| compound | symmetry | case | method | remark | result | lab value |
|---|---|---|---|---|---|---|
| TlGeVCl6 | P312 | - | HSE06 | - | theoretical gap between filled and empty levels 1.746 eV; largest spin moment on one atom 1.882 μB | - |
| (0001)-oriented Pd2Ag7 surface | P-31m | 13.9 Å slab | PBEsol | - | work function 4.54 eV | - |
| CaC2N2S2 | C2/c | - | BEEF-vdW | - | theoretical widest gap near the Fermi level 3.556 eV; theoretical gap between filled and empty levels 3.556 eV | - |
| CaPdCuGa | R3m | - | PBEsol | - | volume 19.3 Å³/atom | - |
| Zn3S2Se | I-4m2 | - | HSE06 | - | lattice constant a 3.902 Å; lattice constant c 16.54 Å | - |
| BaSc4Al5 | P4/mmm | (110) surface, 9.8 Å film | PBEsol | - | density of states within about 0.2 eV of the Fermi level 0.699 states/eV per atom | - |
| CaZnF5 | C2/c | Al substituting for Zn, 1 in 4 | PBEsol | - | substitution energy -7.81 eV | - |
| BaLaAgS3 | P21/m | (010) surface, 4.2 Å film | PBEsol | - | surface energy 0.51 J/m2 | - |
| ilmenite-type ZnTiO3 | - | Pb_Ti, sublattice concentration 1/8 | vdW-DF-cx | - | theoretical widest gap near the Fermi level 2.480 eV; theoretical gap between filled and empty levels 2.480 eV | undoped ZnTiO3 (R-3): band gap 3.06 eV |
| (110)-oriented MgAg2Cu surface | Fm-3m | 8.9 Å slab | PBEsol | - | theoretical band gap 0.00 eV | - |
| Zr3VSe8 | R-3m | - | rVV10 | - | lowest optical phonon at the zone centre (negative if imaginary) 53.42 cm⁻¹ | - |
| ScTi5Co6 | Immm | neutral Co_Ti (site 2 of 3), 24-atom simulation cell | r²SCAN+rVV10 | - | density of states within about 0.4 eV of the Fermi level 0.478 states/eV per atom; spin polarisation near the Fermi level 55.28 %; net spin moment of the cell 11.12 μB; largest spin moment on one atom 2.025 μB | - |
| (110)-oriented V3Mn surface | Fm-3m | 4.1 Å slab | r2SCAN | - | work function 4.62 eV | - |
| SnGe3Si10 | Cm | As_Ge (site 1 of 3), sublattice concentration 1/6 | r2SCAN | - | lattice constant a 28.00 Å; lattice constant b 3.950 Å; lattice constant c 5.552 Å; mean distance from the doped site to its 4 nearest neighbours 2.450 Å; change in volume per atom -0.195 % | - |
| Zr3S2Se4 | - | neutral Zr vacancy (next to 4 S and 2 Se) in a sheet, 27-atom cell | HISS | - | theoretical widest gap near the Fermi level 2.563 eV; theoretical gap between filled and empty levels 2.563 eV | - |
| (110)-oriented Fe4GaAl5 surface | P4/mmm | 4.1 Å slab | PBEsol+SOC | - | surface energy 1.72 J/m2 | - |
| Mo2SeS3 | Pm | 2D form, 3-layer-thick film | GW (G0W0@PBEsol) | - | theoretical band gap 1.39 eV | Mo2SeS3 (alloy, P63/mmc): optical gap 1.79 eV (1 layer, photoluminescence) |
| ZrSe3 | P2_1/m | B_Se (site 3 of 3), sublattice concentration 1/24 | rVV10 | - | substitution energy 3.80 eV | - |
| (001)-oriented Ca5Se4Te surface | I4/m | 11.9 Å slab | optB86b-vdW | - | theoretical band gap 2.08 eV | - |
| LaY2AlC | P2/m | Zr_La, sublattice concentration 1/6 | r2SCAN | - | substitution energy -0.62 eV | - |
| Mn3Ga | - | (10-10)-oriented film, roughly 9 angstroms thick | PBEsol | not the ground state; doubtful: the cells may be in different spin or electronic states, so their differences needn't come from the stated change | work function 4.68 eV | - |
| CaNi4O8 | R-3m | S_O (site 1 of 2), sublattice concentration 1/16 | HSE06 | doubtful: it includes the strain energy of another functional's geometry | substitution energy 1.03 eV | - |
| (10-10)-oriented GdPdSb surface | P6_3mc | 7.9 Å slab | HSE06 | - | magnetic moment 2.33 μB/atom | - |
| La6ZnIn5 | Cmmm | - | HSE06 | - | theoretical band gap 0.00 eV | - |